We ran SevenNet-l3i5 (machine-learned potential) on K3NbO4 [I-42m] and found that its shear modulus (Hill average) is 11.39 GPa, its Young's modulus (Hill average) is 30.92 GPa, its elastic constant C11 is 49.42 GPa, its elastic constant C12 is 28.09 GPa, its elastic constant C13 is 31.30 GPa and its elastic constant C33 is 44.59 GPa.
When Fe1 Mn3 Zn12 [No. 229] is calculated with MACE-MPA-0 (machine-learned potential), the shear modulus (Hill average) is 45.66 GPa, the Young's modulus (Hill average) is 118.0 GPa, the elastic constant C11 is 128.5 GPa, the elastic constant C12 is 77.53 GPa, the elastic constant C44 is 67.43 GPa and the Poisson's ratio (Hill average) is 0.292.
We ran GGA-PBEsol on niobium disilicide [No. 191] and found that its shear modulus (Hill average) is 48.96 GPa, its Young's modulus (Hill average) is 133.8 GPa, its energy relative to the P6422 structure is 486.5 meV/atom and its Poisson's ratio (Hill average) is 0.366. Measurements on NbSi2 (P6222) find a shear modulus of 153.2 GPa (single crystal, resonant ultrasound spectroscopy), a Young's modulus of 362.8 GPa (single crystal, resonant ultrasound spectroscopy) and a Poisson's ratio of 0.18 (295 K, resonant ultrasound).
When K2 Pb1 S4 Zn2 [No. 12] is calculated with SevenNet-l3i5 (machine-learned potential), the shear modulus (Hill average) is 10.75 GPa, the Young's modulus (Hill average) is 28.20 GPa, the Poisson's ratio (Hill average) is 0.312, the longitudinal speed of sound in a polycrystal is 3.205 km/s, the transverse speed of sound in a polycrystal is 1.675 km/s and the elastic Debye temperature is 187.8 K.
When Ni4 W1 [No. 87] is calculated with MACE-MPA-0 (machine-learned potential), the shear modulus (Hill average) is 96.87 GPa, the Young's modulus (Hill average) is 254.6 GPa, the elastic constant C11 is 325.9 GPa, the elastic constant C12 is 166.9 GPa, the elastic constant C13 is 191.2 GPa and the elastic constant C33 is 303.2 GPa. Experimentally, Ni4 W1 (alloy, Fm-3m) has a Young's modulus of 253 GPa (film, nanoindentation).
When RbTlZn2Sb2 [P-3m1] is calculated with PET-OMat-S (machine-learned potential), the shear modulus (Hill average) is 15.68 GPa, the Young's modulus (Hill average) is 38.32 GPa, the elastic constant C11 is 66.07 GPa, the elastic constant C12 is 18.99 GPa, the elastic constant C13 is 9.88 GPa and the elastic constant C33 is 24.48 GPa.
When Nb4W5Ta [P4/mmm] is calculated with PET-OMat-S (machine-learned potential), the shear modulus (Hill average) is 57.85 GPa, the Young's modulus (Hill average) is 160.0 GPa, the elastic constant C11 is 334.5 GPa, the elastic constant C12 is 175.6 GPa, the elastic constant C13 is 175.6 GPa and the elastic constant C33 is 333.9 GPa.
When Ni7 W1 [No. 187] is calculated with EAM (force field), the shear modulus (Hill average) is 29.26 GPa, the Young's modulus (Hill average) is 83.17 GPa, the elastic constant C11 is 243.7 GPa, the elastic constant C12 is 229.7 GPa, the elastic constant C13 is 86.95 GPa and the elastic constant C33 is 298.1 GPa.
We ran MACE-MPA-0 (machine-learned potential) on Co1 Ga2 Gd1 [No. 65] and found that its shear modulus (Hill average) is 39.92 GPa, its Young's modulus (Hill average) is 103.4 GPa, its Poisson's ratio (Hill average) is 0.295, its longitudinal speed of sound in a polycrystal is 4.137 km/s, its transverse speed of sound in a polycrystal is 2.229 km/s and its elastic Debye temperature is 280.8 K.
When Ag1 S2 Y1 [No. 12] is calculated with PET-OMAD-S (machine-learned potential), the shear modulus (Hill average) is 19.49 GPa, the Young's modulus (Hill average) is 52.17 GPa, the Poisson's ratio (Hill average) is 0.338, the longitudinal speed of sound in a polycrystal is 4.060 km/s, the transverse speed of sound in a polycrystal is 2.007 km/s and the elastic Debye temperature is 238.0 K.
We ran HSE on Al1 Ga1 Mn2 [No. 123] (remark: doubtful) and found that its shear modulus (Hill average) is 47.02 GPa, its Young's modulus (Hill average) is 114.4 GPa, its elastic constant C11 is 142.5 GPa, its elastic constant C12 is 47.91 GPa, its elastic constant C13 is 32.09 GPa and its elastic constant C33 is 106.2 GPa.
When B2 S4 Sr1 [No. 66] is calculated with r²SCAN, the shear modulus (Hill average) is 28.74 GPa, the Young's modulus (Hill average) is 71.99 GPa, the energy relative to the R-3 structure is -8.63 meV/atom, the Poisson's ratio (Hill average) is 0.253 and the longitudinal speed of sound in a polycrystal is 5.498 km/s.
We ran r²SCAN on Br4 Cs2 Ge1 [No. 139] and found that its shear modulus (Hill average) is 7.74 GPa, its Young's modulus (Hill average) is 20.22 GPa, its elastic constant C11 is 39.49 GPa, its elastic constant C12 is 6.41 GPa and its elastic constant C13 is 7.93 GPa.
We ran EAM (force field) on Ta3 W2 [No. 139] and found that its shear modulus (Hill average) is 94.17 GPa, its Young's modulus (Hill average) is 248.4 GPa, its elastic constant C11 is 323.3 GPa, its elastic constant C12 is 179.8 GPa, its elastic constant C13 is 180.2 GPa and its elastic constant C33 is 332.2 GPa. In the lab, Ta0.6W0.4 (alloy, Im-3m) shows a Young's modulus of 290 GPa (polycrystal, powder metallurgy, read from smoothed curve).
We ran PET-OMat-S (machine-learned potential) on Ba5 Mg1 [No. 12] and found that its shear modulus (Hill average) is 5.91 GPa, its Young's modulus (Hill average) is 14.43 GPa, its Poisson's ratio (Hill average) is 0.221, its longitudinal speed of sound in a polycrystal is 2.180 km/s, its transverse speed of sound in a polycrystal is 1.305 km/s and its elastic Debye temperature is 111.9 K.
We ran vdW-DF3-opt2 on Na1 Pb1 Sb1 Zn1 [No. 216] and found that its shear modulus (Hill average) is 5.68 GPa, its Young's modulus (Hill average) is 16.16 GPa, its elastic constant C11 is 45.54 GPa, its elastic constant C12 is 29.14 GPa, its elastic constant C44 is 4.43 GPa and its Poisson's ratio (Hill average) is 0.422.
When Ba2 Bi2 Cd1 [No. 36] is calculated with PET-OMat-S (machine-learned potential), the shear modulus (Hill average) is 12.60 GPa, the Young's modulus (Hill average) is 32.23 GPa, the Poisson's ratio (Hill average) is 0.279, the longitudinal speed of sound in a polycrystal is 2.523 km/s, the transverse speed of sound in a polycrystal is 1.396 km/s and the elastic Debye temperature is 133.9 K.
We ran PET-OMAD-S (machine-learned potential) on As2 Ga7 N2 P3 [No. 160] and found that its shear modulus (Hill average) is 42.93 GPa, its Young's modulus (Hill average) is 110.5 GPa, its elastic constant C11 is 142.6 GPa, its elastic constant C12 is 60.26 GPa, its elastic constant C13 is 47.04 GPa and its elastic constant C33 is 186.4 GPa.
We ran MACE-MPA-0 (machine-learned potential) on B2 Mo1 Nb1 [No. 38] and found that its shear modulus (Hill average) is 190.4 GPa, its Young's modulus (Hill average) is 478.4 GPa, its Poisson's ratio (Hill average) is 0.257, its longitudinal speed of sound in a polycrystal is 8.537 km/s, its transverse speed of sound in a polycrystal is 4.885 km/s and its elastic Debye temperature is 727.6 K.
We ran MACE-MPA-0 (machine-learned potential) on Sr4In5La [P4/mmm] and found that its shear modulus (Hill average) is 17.98 GPa, its Young's modulus (Hill average) is 44.49 GPa, its elastic constant C11 is 40.65 GPa, its elastic constant C12 is 21.27 GPa, its elastic constant C13 is 21.34 GPa and its elastic constant C33 is 44.69 GPa.
We ran PET-OMat-S (machine-learned potential) on Co1 Cu1 P2 Sr2 [No. 187] and found that its shear modulus (Hill average) is 42.66 GPa, its Young's modulus (Hill average) is 105.3 GPa, its elastic constant C11 is 138.9 GPa, its elastic constant C12 is 43.40 GPa, its elastic constant C13 is 32.53 GPa and its elastic constant C33 is 106.0 GPa.
When Au3 Mg4 Ru1 [No. 123] is calculated with PET-OMat-S (machine-learned potential), the shear modulus (Hill average) is 31.03 GPa, the Young's modulus (Hill average) is 82.97 GPa, the elastic constant C11 is 104.7 GPa, the elastic constant C12 is 76.02 GPa, the elastic constant C13 is 74.89 GPa and the elastic constant C33 is 101.2 GPa.
When C5H4F2OS2 [No. 15] is calculated with r2SCAN+D3(BJ), the shear modulus (Hill average) is 4.29 GPa, the Young's modulus (Hill average) is 10.87 GPa and the Poisson's ratio (Hill average) is 0.267.
We ran vdW-DF2 on At3 P1 [No. 148] (on the lattice of AsAt3) and found that its shear modulus (Hill average) is 3.87 GPa, its Young's modulus (Hill average) is 9.86 GPa, its elastic constant C11 is 12.70 GPa, its elastic constant C12 is 4.32 GPa and its elastic constant C13 is 4.76 GPa.
We ran MACE-MPA-0 (machine-learned potential) on Al3 Ge2 Nb1 O14 Sr3 [No. 150] and found that its shear modulus (Hill average) is 44.96 GPa, its Young's modulus (Hill average) is 115.9 GPa, its elastic constant C11 is 135.0 GPa, its elastic constant C12 is 58.89 GPa, its elastic constant C13 is 65.50 GPa and its elastic constant C33 is 185.8 GPa.
We ran MACE-MPA-0 (machine-learned potential) on Fe3 Ir3 Pt1 [No. 63] and found that its shear modulus (Hill average) is 112.8 GPa, its Young's modulus (Hill average) is 289.9 GPa, its Poisson's ratio (Hill average) is 0.285, its longitudinal speed of sound in a polycrystal is 4.821 km/s, its transverse speed of sound in a polycrystal is 2.645 km/s and its elastic Debye temperature is 365.9 K.
When Mo1 N4 Nb1 Ti2 [No. 160] is calculated with SevenNet-0 (machine-learned potential), the shear modulus (Hill average) is 73.55 GPa, the Young's modulus (Hill average) is 201.1 GPa, the elastic constant C11 is 375.4 GPa, the elastic constant C12 is 207.4 GPa, the elastic constant C13 is 205.9 GPa and the elastic constant C33 is 295.4 GPa.
We ran SevenNet-l3i5 (machine-learned potential) on Bi2 Ca1 O6 Sn1 [No. 146] and found that its shear modulus (Hill average) is 29.38 GPa, its Young's modulus (Hill average) is 78.42 GPa, its elastic constant C11 is 142.3 GPa, its elastic constant C12 is 93.35 GPa, its elastic constant C13 is 42.60 GPa and its elastic constant C33 is 101.2 GPa.
We ran GGA-PBEsol on scandia [No. 194] (on the lattice of Ga2O3) and found that its shear modulus (Hill average) is 65.71 GPa, its Young's modulus (Hill average) is 184.7 GPa, its elastic constant C11 is 489.1 GPa, its elastic constant C12 is 410.6 GPa and its elastic constant C13 is 196.0 GPa. When Sc2O3 (Ia-3) is measured, the shear modulus is 90.5 GPa (on a polycrystal). When unstrained Sc2O3 (Ia-3) is measured, the Young's modulus is 229 GPa (powder, sonic resonance).
We ran rigid-ion Morse (force field) on Ba6 O8 Sn1 [No. 225] and found that its shear modulus (Hill average) is 32.58 GPa, its Young's modulus (Hill average) is 82.29 GPa, its elastic constant C11 is 117.9 GPa, its elastic constant C12 is 27.81 GPa, its elastic constant C44 is 26.17 GPa and its Poisson's ratio (Hill average) is 0.263.
We ran SevenNet-0 (machine-learned potential) on Cu1 O1 S1 Sc1 [No. 166] and found that its shear modulus (Hill average) is 43.67 GPa, its Young's modulus (Hill average) is 115.4 GPa, its elastic constant C11 is 164.6 GPa, its elastic constant C12 is 94.32 GPa, its elastic constant C13 is 73.67 GPa and its elastic constant C33 is 161.9 GPa.
When L10 VRh is calculated with PET-OMat-S (machine-learned potential), the shear modulus (Hill average) is 94.23 GPa, the Young's modulus (Hill average) is 246.3 GPa, the elastic constant C11 is 374.9 GPa, the elastic constant C12 is 92.72 GPa, the elastic constant C13 is 163.4 GPa and the elastic constant C33 is 322.7 GPa.